DFT results

Compound  Space group  System  Method  Remark  Result  measured
Hg2SSe  P3m1, No. 156  -  GGA-PBEsol  doubtful  formation energy per atom -0.18 eV per atom  -
rocksalt strontium monoxide  Fm-3m, No. 225  P = 8 GPa  TPSS  -  calculated band-gap energy 3.39 eV  SrO (Fm-3m) at ambient pressure: band gap = 5.7 eV
WMoSe2Te2  P3m1, No. 156  biaxially strained by +0.75% in the (0001) plane  r²SCAN+rVV10  -  calculated band-gap energy 0.47 eV  -
W2Ta  I4/mmm, No. 139  -  PET-OMat-S (machine-learned potential)  -  V/N 16.8 Å³/atom  -
BN  -  sheet, +1% biaxial strain in its plane  GGA-PBE  without LO-TO splitting  highest optical phonon frequency at Γ 1287 cm⁻¹  -
Sr2SnNbO6  P4/mmm, No. 123  -  GGA-PBE  doubtful: it includes the strain energy of another functional's geometry  formation energy per atom -2.39 eV per atom  -
WMoSeTe2S  P3m1, No. 156  -  HSE06  -  calculated minimum direct energy gap 1.234 eV  -
Ta2O5  Cm  +3% shear strain between [100] and [010]  HSE06  -  calculated band-gap energy 4.57 eV  unstrained Ta2O5 (Amm2): band gap = 4.0 eV (powder, diffuse reflectance)